When GaZr$_{2}$Mg (P4/mmm, tetragonal) is calculated with LDA, the volume is 18.8 Å³ per atom.
We ran PET-OMat-S (machine-learned potential) on BiMgRb (P4/nmm, tetragonal) and found that its elastic constant C44 is 9.84 GPa, its Poisson's ratio (Hill average) is 0.228, its longitudinal speed of sound in a polycrystal is 2.632 km/s, its transverse speed of sound in a polycrystal is 1.562 km/s and its elastic Debye temperature is 154.3 K.
When C7Ge4Si (P3m1) is calculated with OFR2 (remark: doubtful: it includes the strain energy of another functional's geometry), the energy of formation is 0.76 eV per atom.
In the lab, unstrained V2O5 (Pmmn) shows a smallest direct gap of 2.3 eV (powder, diffuse reflectance). We ran revM11 on alpha-V$_{2}$O$_{5}$ ([010]–[100] shear strain: +0.75%) and found that its calculated smallest direct gap is 9.621 eV.
We ran r2SCAN+D3(BJ) on HgYNS (R$\bar{3}$m, rhombohedral) and found that its volume is 19.7 Å³ per atom.
We ran HSE12 on SnCd$_{4}$GeO$_{8}$ (C2/m, monoclinic) and found that its elastic Debye temperature is 379.3 K.
When TaHf$_{2}$C$_{3}$ (I4/mmm, tetragonal) is calculated with PET-OMAD-S (machine-learned potential), the volume is 11.7 Å³ per atom.
We ran SevenNet-l3i5 (machine-learned potential) on CsO$_{4}$Br (F$\bar{4}$3m, cubic) and found that its lowest optical phonon at the zone centre (negative if imaginary) is -64.41 cm⁻¹.